With DFT (r2SCAN), we obtain for Ru3IrO8 (space group C2/m) (+0.75% biaxial strain in the (001) plane) a theoretical band-gap energy of 0.0 eV. Calculations on Cs$_2$ZnSeSO$_6$ (space group R$\bar{3}$m) (biaxially strained by +1% in the (0001) plane) with MACE-MPA-0 (machine-learned potential) yield a strain energy of 1.294 meV atom⁻¹ and a mean in-plane stress (negative in compression) of 1.122 GPa. With DFT (PBE), we obtain for SnPbGeSi$_3$N$_8$ (space group Pm) (biaxially strained by +2% in the (001) plane) a strain energy of 6.463 meV atom⁻¹ and a mean in-plane stress (negative in compression) of 4.060 GPa. Calculations on Cu$_4$In$_3$GaO$_8$ (space group P2/m) (external pressure of 12 GPa) with DFT (PBE) (remark: doubtful) yield a harmonic mean of the directional hole effective masses of 1.161 m₀. Calculations on AlCu (space group P4/mmm) with PBE+rVV10L yield an atomic volume of 13 Å3/atom. Measurements on AlCu (C2/m) find a volume of 14.03 Å³/atom (diffraction). Calculations on ZrV3Si8 (space group C222) (on the lattice of ZrTi3Si8) with DFT-LDA yield a DOS near E$_F$ (about ±0.4 eV) of 0.470 states/eV per atom. Calculations on Mg$_4$Zn$_3$O$_7$ (space group R$\bar{3}$m) with DFT (PBE) yield an electron effective mass of 0.33 m₀. With DFT (PBEsol), we obtain for ordered Zr$_{0.5}$Ti$_{0.5}$Cu (space group Cm) (under uniaxial strain of +0.5% in the [001] direction) a lattice parameter along the a axis of 8.820 Å, a unit-cell edge length b of 6.416 Å, a cell parameter along the c axis of 7.348 Å, a density ρ of 7.261 g cm⁻³, an average nearest-neighbor distance of 2.639 Å and a distance from titanium to the closest atom in its first coordination shell of 2.606 Å. Calculations on CoZn5O6 (space group P3m1) with DFT (PBE) yield an E$_{form}$ of -1.3 eV/atom. With DFT (PBEsol), we obtain for Sr$_2$SnTiO$_6$ (space group P4/mmm) (initial symmetry P4mm) an atomic volume of 13 Å3/atom. With PET-MAD-S 1.6 (machine-learned potential), we obtain for wurtzstannite Ag$_2$ZnSnS$_4$ an atomic volume of 23 Å3/atom. With DFT (PBEsol), we obtain for Fe9CoPd2 (space group P4/mmm) (-0.75% biaxial strain in the (001) plane) an atomic volume of 12 Å3/atom. Calculations on a free-standing 2D crystal of CoPtBr$_4$ with optB86b-vdW yield a magnetic moment of 0.5 μB/atom. With PET-OMAD-S (machine-learned potential), we obtain for Li$_2$ClF (space group P4/mmm) (under uniaxial strain of +3% in the [100] direction) (remark: without LO-TO splitting) a maximum zone-center phonon frequency (no LO-TO splitting) of 530 cm-1. Calculations on a sheet of Hf4N4Cl3Br with r²SCAN+rVV10 yield an average in-plane Young's modulus of the sheet of 156.6 N/m. With DFT (PBEsol), we obtain for GeVCSn (space group P3m1) an E$_{form}$ of 0.8 eV/atom.